NbS [#8]
functional: r2SCAN
volume: 17 Å³/atom
observed: NbS (P-6m2): volume = 15.55 Å³/atom (diffraction)

C₁₆H₄N₄Cl₄ [#2]
functional: r²SCAN+rVV10
hole mass (at 24° from [011]): 0.56 m_e
hole mass (at 4° from [01−1]): 4.4 m_e

Ca₂Cu₄AlGe₃ [#115]
functional: r2SCAN
mean Bader basin volume (Ca): 13.4 Å³
mean Bader basin volume (Cu): 17.3 Å³
mean Bader basin volume (Al): 10.9 Å³
mean Bader basin volume (Ge): 21.3 Å³

Bi₂Pd₃RhO₈ [#2]
functional: r2SCAN
volume: 13 Å³/atom

YbMgNiH4 [P213]
functional: r2SCAN
bulk over shear modulus: 1.59
longitudinal sound speed: 4.08 km/s
transverse sound speed: 2.39 km/s
mean sound speed: 2.65 km/s
Debye temperature: 362 K
minimum lattice thermal conductivity: 1.0 W/(m K)

Ni₇AlGe₂ [#139]
functional: r2SCAN
resistivity times mean free path along worst axis: 18.6 ×10⁻¹⁶ Ω m²

CsRb(O₂)Cl [#8]
functional: r²SCAN+rVV10
hole mass (along b): 3.2 m_e
hole mass (along a): 3.8 m_e

RbPbVCl₆ [#149]
functional: r²SCAN+U+rVV10
electron mass (in the ab plane): 13 m_e
electron mass (along c): 7.2 m_e

MnPd15Au4 [P4/mmm]
functional: r2SCAN
sizes of spin moments (with spin-orbit coupling, Mn): 4.18 μB
net spin moment (with spin-orbit coupling): 6.88 μB per formula unit

C₂₆H₃₉Cl₂N₂O₄Y [#5]
functional: r2SCAN
r2SCAN gap without the coupling: 3.04 eV

CrAmTeO6 [P-31c]
functional: HSE06
computed least direct gap: 3.27 eV

VCo₅Pt₆ [#71]
functional: r2SCAN
plasma frequency: 4.30 eV
rms Fermi velocity: 4.54 ×10⁵ m/s
resistivity times mean free path: 15.0 ×10⁻¹⁶ Ω m²
lowest plasma frequency: 4.03 eV
highest plasma frequency: 4.48 eV
resistivity times mean free path along best axis: 13.3 ×10⁻¹⁶ Ω m²

Tl3Co2Br8 [P-1]
functional: r²SCAN+U+rVV10
mean Bader charge (Tl): 0.76 e
mean Bader charge (Co): 1.08 e
mean Bader charge (Br): -0.56 e

La2Pd6P3 [P-62m]
functional: r2SCAN
remark: metallic, and in good metals electrons carry most of the heat
bulk over shear modulus: 2.66
longitudinal sound speed: 4.81 km/s
transverse sound speed: 2.41 km/s
mean sound speed: 2.70 km/s
Debye temperature: 306 K
minimum lattice thermal conductivity: 0.78 W/(m K)

K3Ce2EuO6 [C2/m]
functional: r²SCAN+U
electrons per atom (filled shells, K 3p): 5.9
band centre from the Fermi level (filled shells, K 3p): -14.94 eV
electrons per atom (filled shells, Ce 5d): 1.3
band centre from the Fermi level (filled shells, Ce 5d): -4.19 eV
electrons per atom (filled shells, Ce 4f): 1.1
band centre from the Fermi level (filled shells, Ce 4f): -0.93 eV

CuAl [#198]
functional: r2SCAN
reflectance (450 nm): 75 %
reflectance (550 nm): 77 %
reflectance (633 nm): 76 %
reflectance (650 nm): 75 %

Cs3RbRu2O8 [P-3m1]
functional: HSE06
computed least direct gap: 2.67 eV

Sr3Mo2O7 [Immm]
functional: r²SCAN+U
log moment slope with log volume: 0.62
hydrostatic bulk modulus: 154 GPa

CaLa₄Te₅ [#87]
functional: r²SCAN+rVV10
electrons per atom (filled shells, La 5d): 2.2
electrons per atom (filled shells, La 4f): 0.2
band centre from the Fermi level (filled shells, La 4f): -2.09 eV
electrons per atom (filled shells, Te 5s): 1.6
band centre from the Fermi level (filled shells, Te 5s): -12.26 eV
electrons per atom (filled shells, Te 5p): 4.5

Sc₄Rh₂PtZn [#166]
functional: r2SCAN
bulk modulus: 130 GPa

K₂YPuSe₄ [#10]
functional: r²SCAN+rVV10
magnetisation: 0.25 T

LaAu₄Sn₁₂ [#204]
functional: r2SCAN
shear modulus: 28.1 GPa
Young's modulus: 74.6 GPa
Poisson ratio: 0.33
density: 8.81 g/cm³
hydrostatic bulk modulus: 72.7 GPa
universal anisotropy index: 0.13

PdCrGeO6 [P42nm]
functional: r2SCAN
bulk over shear modulus: 2.31
longitudinal sound speed: 7.98 km/s
transverse sound speed: 4.18 km/s
mean sound speed: 4.68 km/s
Debye temperature: 652 K
minimum lattice thermal conductivity: 2.0 W/(m K)

HfZrRhPd [#216]
functional: r2SCAN
volume: 18 Å³/atom